Computed values

LiTaO3 (space group P-1)
functional: DFT-PBEsol
volume: 12.2 Å³ per atom
experiment: LiTaO3 (R3c): volume 10.57 Å³/atom (293 K, diffraction)

Mg4CdZnO6 (space group Pm)
functional: DFT-PBEsol
volume: 15.3 Å³ per atom

As1 Cu1 Te1 (space group P-3m1, no. 164)
functional: optPBE-vdW
volume: 26.3 Å³ per atom

LuScS2Cl2 (space group Pmm2)
functional: rVV10
volume: 24.4 Å³ per atom

Hf2 Mn1 Ru1 (space group Fm-3m, no. 225)
functional: DFT-r2SCAN
volume: 16.3 Å³ per atom

Al3 Cu1 Ga1 In1 Se8 (space group R3m, no. 160)
functional: DFT-PBEsol
volume: 21.7 Å³ per atom

cinnabar-type HgSe (space group P3₂21, no. 154), +3% isotropic strain within the (11-20) plane
functional: PBEsol+D3(BJ)
volume: 24.6 Å³ per atom
experiment: unstrained HgSe (F-43m): volume 28.07 Å³/atom (diffraction)

Cu3 Pt2 (space group R-3m, no. 166)
functional: EAM (force field)
volume: 12.6 Å³ per atom

Cd4 Co1 (space group I4/m, no. 87)
functional: DFT-PBEsol
volume: 18.1 Å³ per atom

Mo1 Ru2 Zn1 (space group Fm-3m, no. 225), under an applied pressure of 10 GPa
functional: HISS
volume: 13.3 Å³ per atom

B1 In1 P1 Sb1 (space group Pmm2, no. 25)
functional: DFT-HSE06
volume: 21.4 Å³ per atom

3R-WS2 (space group R3m), -1.2% uniaxial strain along [1-100]
functional: DFT (LDA)
volume: 16.8 Å³ per atom
experiment: unstrained WS2 (R3m): volume 17.74 Å³/atom (diffraction)

ScMoSnN (space group P-3m1)
functional: r2SCAN+SOC
volume: 15.8 Å³ per atom

Ca2 Cd3 Se4 Te1 (space group Cm, no. 8)
functional: DFT-r2SCAN
volume: 25.5 Å³ per atom

Sc6As2PS3 (space group C2/m)
functional: DFT-r2SCAN
volume: 18.9 Å³ per atom

S8 Ti1 Zr3 (space group R-3m, no. 166)
functional: WC
volume: 21.7 Å³ per atom

Cu3Au-type PtNi₃, +1% isotropic strain within the (001) plane
functional: MEAM (force field)
volume: 12.1 Å³ per atom

wurtzite ZnO (space group P63mc)
functional: HISS
volume: 11.7 Å³ per atom
experiment: volume 11.80 Å³/atom (diffraction)

Cu1 Pt1 Zr4 (space group I422, no. 97)
functional: DFT (LDA)
volume: 18.5 Å³ per atom

Ge1 Na2 Sn1 Zn2 (space group P-6m2, no. 187)
functional: DFT-PBEsol
volume: 20.5 Å³ per atom

Eu1 Po1 (space group Fm-3m, no. 225)
functional: DFT-r2SCAN
volume: 38.1 Å³ per atom
experiment: volume 37.93 Å³/atom (diffraction)

Ag1 S1 Se1 Y1 (space group P2₁, no. 4)
functional: DFT-PBEsol
volume: 22.2 Å³ per atom

Ge1 Ir1 Sr2 (space group R3m, no. 160)
functional: DFT-r2SCAN
volume: 32.9 Å³ per atom

LiZn2AlO4 (space group I-42m)
functional: DFT-r2SCAN
volume: 10.9 Å³ per atom